## rutile GeO2 in P42/mnm
GGA-PBE results
remark: doubtful
c12: 139.5 GPa
experimental value: C12 188.2 GPa (rutile structure, 298 K)

## cuprite Cu2O
r²SCAN results
average volume per atom: 12.9 Å³/atom
experimental value: volume 12.96 Å³/atom (diffraction)